DFT results

* zinc-blende GaN (space group F-43m): GFN1-xTB (tight binding) Voigt–Reuss–Hill shear modulus 54.44 GPa, E_Hill 137.6 GPa, C11 147.3 GPa, C12 72.23 GPa, C44 69.86 GPa; vs observed: C11 285 GPa (4.7 K, picosecond acoustics); GaN (F-43m): Young's modulus 293 GPa (film, Berkovich nanoindentation), C12 149 GPa (film, 515 nm, 295 K, surface Brillouin scattering), C44 157.7 GPa (film, 515 nm, 295 K, surface Brillouin scattering); GaN (P63mc): shear modulus 123 GPa (isotropic average of measured elastic constants)